1. TiSiO4 [Cmmm, no. 65], -1.5% (001) biaxial strain: PBEsol lattice parameter a 6.145 Å, b lattice parameter 6.200 Å, lattice parameter c 2.812 Å, ρ_calc 4.339 g cm⁻³, ⟨d_NN⟩ 1.811 Å, shortest O nearest-neighbour distance 1.777 Å
2. SnLaSbTe4, freestanding sheet: PBE (remark: doubtful) electron affinity 5.4 eV
3. LiO8 [C2/m, no. 12], +1% (001) biaxial strain: PBE+D3(BJ) maximum first-shell O–neighbour separation r_max 1.259 Å, ε_⊥ (normal to the (001) plane) -0.437 %
4. ordered TaSi0.5Ge1.5 [Amm2, no. 38]: RPBE formation enthalpy -0.1 eV atom⁻¹
5. Gd5Co6In11 [Cmmm, no. 65]: PBE+U highest spin moment of any atom 6.970 μB
6. ordered GaSe0.5S0.5 [P-6m2, no. 187], ε = -2.4% along [11-20], all other strain components zero: HSE06@PBE theoretical energy gap 1.9 eV
7. RhCo [P-6m2, no. 187]: r2SCAN+rVV10 magnetic moment per atom 1.3 μB per atom
8. Co4SiGe3 [R3]: HSE06 theoretical energy gap 0.0 eV
9. ordered GaP0.5Sb0.5 [P3m1, no. 156], at the lattice parameters of In2PSb: PET-OMat-S (machine-learned potential) frequency of the lowest Γ-point optical mode (negative values denote imaginary frequencies) 62.06 cm^-1
10. ZrMoN2 [P-6m2, no. 187]: PBEsol (remark: without LO-TO splitting) highest-frequency Γ mode without LO–TO splitting 614 cm^-1
11. CaMnSSe [Cm, no. 8], ε = +1.6% along [100], all other strain components zero: PBEsol highest spin moment of any atom 4.154 μB, ΔE vs. the undeformed cell 1.469 meV atom⁻¹, uniaxial stress (+ tensile, − compressive) 1.603 GPa
12. HfZr [P-6m2], -1.5% biaxial strain in the (0001) plane: PBEsol frequency of the lowest Γ-point optical mode (negative values denote imaginary frequencies) 75.55 cm^-1
13. Mo2Se3S, sheet: PBEsol (remark: doubtful) electron affinity 4.1 eV
14. HfTiNbN3 [P3m1], -2.4% biaxial strain in the (0001) plane: PBE theoretical energy gap 0.0 eV
15. Si2GeSn [P-4m2], +0.5% biaxial strain in the (110) plane: GFN1-xTB (tight binding) cell volume per atom 25 Å^3/atom
16. AuTe2I [Pmma, no. 51], -1.2% (001) biaxial strain: PBE ΔE vs. the undeformed cell 1.696 meV atom⁻¹, avg. in-plane stress (+ = tension) -0.693 GPa
17. ordered Sc0.5In0.5N [R-3m, no. 166], uniaxial strain ε = -2.25% along [0001]: PBEsol frequency of the lowest Γ-point optical mode (negative values denote imaginary frequencies) 143.3 cm^-1, average ε_∞ 9.069
18. PtPdF8 [C2, no. 5]: PBEsol theoretical energy gap 0.7 eV
19. ordered PbZr0.5Ti0.5O3 [P4mm, no. 99], +1% (001) biaxial strain: PET-OMAD-S (machine-learned potential) ΔE vs. the undeformed cell 1.480 meV atom⁻¹, avg. in-plane stress (+ = tension) 1.795 GPa
20. Nb2Se5 [C2/m, no. 12]: PBEsol first-shell ⟨d⟩ at the Se site 2.514 Å
21. Ca3BiVO7 [I4mm, no. 107]: PBE formation enthalpy -2.2 eV atom⁻¹
22. V2CO [R-3m, no. 166], +1% (0001) biaxial strain: PBEsol total density of states (TDOS) at E_F 0.536 states/eV per atom, ⟨v_F⟩ 4.034 10⁵ m/s, ΔE vs. the undeformed cell 2.695 meV atom⁻¹, avg. in-plane stress (+ = tension) 4.954 GPa
23. GaN [R-3m, no. 166]: r2SCAN ρ_calc 5.797 g cm⁻³, ⟨d_NN⟩ 1.755 Å, lattice parameter a 3.161 Å, lattice parameter c 16.64 Å, mean distance between the nitrogen site and the 4 closest atoms 1.871 Å; vs lab value: GaN (wurtzite, P63mc): density = 6.1 g/cm³ (300 K)
24. PbSiCSn [Pmm2], on the lattice of GeSiCSn: PBE (remark: doubtful) DOS within ~0.2 eV of E_F 0.269 states/eV per atom, ⟨v_F⟩ 8.273 10⁵ m/s
25. Ga5AlP6 [P3m1, no. 156], under +6.75% shear between [0001] and [1-100]: HSE06@PBE theoretical energy gap 1.7 eV
26. Sc2Mn3O8 [Cmce, no. 64]: r2SCAN highest spin moment of any atom 3.690 μB
27. K2InCoF6 [Fm-3m, no. 225]: PBE (remark: doubtful) ⟨d_NN⟩ 2.283 Å, mean distance between the indium site and the 6 closest atoms 2.255 Å
28. Y2GeSiO7 [Cm], +3% uniaxial strain along [001]: GW (G₀W₀@PBE) theoretical energy gap 6.7 eV
29. InGa5N6 [P3m1, no. 156]: GFN1-xTB (tight binding) cell volume per atom 14 Å^3/atom
30. Ti2CoNiSi2 [P21/m, no. 11]: PET-OMat-S (machine-learned potential) formation enthalpy -0.8 eV atom⁻¹
31. P-AuBr: PBE+D3(BJ) formation enthalpy -0.2 eV atom⁻¹; vs lab value: formation enthalpy = -14 kJ/mol (powder, 298.15 K, evaluated thermochemical table)
32. rock-salt HgS [Fm-3m]: MACE-MPA-0 (machine-learned potential) longitudinal sound velocity v_l (polycrystalline) 3.296 km/s, polycrystalline transverse sound velocity 1.514 km/s, Debye temperature (elastic) 181.6 K; vs lab value: HgS (cinnabar, P3121): longitudinal speed of sound = 2.4 km/s, transverse speed of sound = 1.27 km/s; HgS (phase not stated): Debye temperature = 152 K (calorimetric, extrapolated to 0 K)